First-principles data

We ran r2SCAN on In2Te3 (space group Fdd2) (on the lattice of Sb2Te3) and found that its DOS within ~0.2 eV of EF is 0.188 states/eV per atom.

We ran PBEsol on Y6NiGe2 (yttrium nickel germanide) (space group P-62m) (-1% biaxial strain in the (10-10) plane) and found that its V/N is 23.7 A^3/atom.

We ran PET-OMat-S (machine-learned potential) on Co7Al (space group Fm-3m) (+1.5% biaxial strain in the (001) plane) and found that its V/N is 11.2 A^3/atom.

We ran r²SCAN+D3(BJ) on GeF4 (space group C2/c) (+3% biaxial strain in the (010) plane) and found that its V/N is 14.5 A^3/atom. Measurements on unstrained GeF4 (I-43m) find a volume of 16.50 Å³/atom (diffraction).

When ordered Rb0.4Na0.6Br (space group C2/m) (-0.5% uniaxial strain along [001]) is calculated with rSCAN, the computed E_gap is 4.57 eV.

We ran PBEsol on Ba2Mg6GaSi2 (barium magnesium gallium silicide) (space group Cm) and found that its V/N is 25.7 A^3/atom.

We ran rev-vdW-DF2 on HfSe2 (hafnium selenide) (space group Pa-3) and found that its V/N is 23.6 A^3/atom.

We ran optB86b-vdW on W3Se2Te4 (space group P-6m2) (remark: doubtful: it includes the strain energy of another functional's geometry) and found that its formation energy per atom is -0.18 eV/atom.

When 4Hc-TaSe2 (+1% biaxial strain in the (0001) plane) is calculated with r²SCAN+D3(BJ), the V/N is 22.4 A^3/atom. Measurements on unstrained TaSe2 (P63mc) find a volume of 21.75 Å³/atom (diffraction).

When Ga (space group R-3m) (-2.25% biaxial strain in the (0001) plane, other dimensions held) is calculated with BEEF-vdW, the DOS within ~0.4 eV of EF is 0.306 states/eV per atom and the mean in-plane normal stress in the tension-positive convention is -2.204 GPa.

When B6As5Sb (space group Cm) (-2% biaxial strain in the (001) plane) is calculated with HSE06, the maximum first-shell As–neighbour separation r_max is 2.094 Å and the strain perpendicular to the (001) plane is 0.926 %.

We ran rev-vdW-DF2 on 1T-TaS2 (+1% uniaxial strain along [11-20]) and found that its DOS within ~0.2 eV of EF is 0.510 states/eV per atom, its mean Fermi velocity ⟨vF⟩ is 5.192 10⁵ m/s, its elastic strain energy is 0.922 meV/atom and its σ (uniaxial, tension positive) is 1.547 GPa.